Computed values

crystal, space group, case, theory, calculated band gap [eV], lab value
C8O4S2, #58, -, DD-RSH-CAM, 3.56, -
silver gold sulfide (AgAuS), #15, -, r2SCAN50, 3.02, -
Ti6Al2P, P-62m, -, rSCAN, 0.00, -
MgCd4STe4, I-4m2, on the lattice of MgHg4STe4, B3PW91, 2.10, -
Ni4Au2CuAgPb8, C2/m, at 2 GPa, HSE06, 0.00, -
TaTi5Co2, P-4m2, -, r2SCAN-L, 0.00, -
Mo2S2SeTe, -, sheet, r2SCAN+rVV10, 1.52, -
NbRu4Al3 intermetallic, #65, "+1.6% biaxial strain in the (100) plane, other dimensions held", HISS, 0.00, -
Gd2Au2In, P4/mbm, -, PBEsol, 0.00, -
hafnium cobalt germanide (Hf2Co3Ge), #194, -, HSE06, 0.00, -
gadolinium manganese iridium arsenide (Gd2MnIr4As3), #115, -, PBEsol, 0.00, -
LaAu5 intermetallic, #216, -, HSE06, 0.00, -
ordered In0.125Ga0.875Se0.625S0.375, #156, -, PBEsol+D3, 1.06, -
potassium nickel hydride (K2NiH4), #139, +0.75% shear strain between [001] and [100], PBEsol, 1.39, -
Hf2NbAl intermetallic, #63, -, HISS, 0.00, -
BaBe2ZnB2O6F2, #147, at 8 GPa, PBE0, 8.49, -
strontium lithium gold phosphide (Sr2LiAuP2), #25, -, PBEsol, 0.00, -
palladium germanide (Pd4Ge), #125, on the lattice of Au4Ge, HSEsol, 0.00, -
antifluorite Mg2C, -, -0.75% biaxial strain in the (001) plane, TASK, 1.33, -
silver aluminum selenide (AgAl2Se4), #111, on the lattice of AgAl2Te4, AM05, 0.00, -
alpha-Bi, -, +1.5% uniaxial strain along [11-20], r2SCAN+rVV10, 0.00, "unstrained Bi (R-3m): smallest direct gap = 0.01 eV (0 K, L-point gap of a semimetal, indirect band overlap)"
ScCu2Al3 intermetallic, #191, -, HSE06, 0.00, -
Ag2CdSiS4, Pmn21, -, r²SCAN, 1.51, "band gap = 2.56 eV (powder, diffuse reflectance)"
Ti3MoRu3Co, P4mm, +3% biaxial strain in the (100) plane, HSEsol, 0.00, -
ordered Cd0.2Hg0.2Zn0.6Se, #44, +2% biaxial strain in the (001) plane, PBEsol+D3, 0.57, -
ZrGeSi2O8, #6, -, PBEsol, 1.53, -
C18H12P4, #2, -, HLE17, 1.13, -
Cu2CdGeSe2Te2, Fmm2, -, HSE06, 0.59, -
UV2, Fd-3m, +1.5% uniaxial strain along [001], HISS, 0.00, -
Sb2S7, #2, -2% biaxial strain in the (001) plane, HSE06+D3(BJ), 1.89, -
Mg4IrPtIn2, P-6m2, -, HSE06, 0.00, -
PbGe3Te4, R3m, at 1 GPa, PBEsol0, 1.67, -